First-principles data

crystal  space group  method  bulk modulus B_0 [GPa]  observed
UPd3S4  Pm-3n  r2SCAN  111  -
perovskite TiEuO3  Pm-3m  PBE  177  bulk modulus = 180.9 GPa (cubic perovskite, powder, 300 K, high-pressure x-ray diffraction)
ZrPdSb  Pnma  r2SCAN  139  -
Ni5Fe4S8  F-43m  r2SCAN  77  -
Au2CaLiP2  P-3m1  r2SCAN  62  -
Ti2PbBaO6  P4mm  r2SCAN  89  -
ullmannite-type IrBiTe  -  r2SCAN  120  -
Ti6K2O12S  C2/m  r²SCAN+rVV10  54  -
LuCuZnAs2  P3m1  r2SCAN  90  -
NaB2H7  C2  r2SCAN  17  -
Au3Ba2Ra4As3  P-3m1  r²SCAN+rVV10  27  -
AlFeO2  R-3m  r²SCAN+U  177  -
ScCeS2  Fd-3m  PBE  87  -
TiBeB  Cmcm  PBE  127  -
FeO2H  Pnnm  PBE  159  FeO2H (Pnma): bulk modulus = 112.3 GPa (powder, energy-dispersive XRD in a multi-anvil press to 7.5 GPa)
Al2MnRe  P4mm  r2SCAN  153  -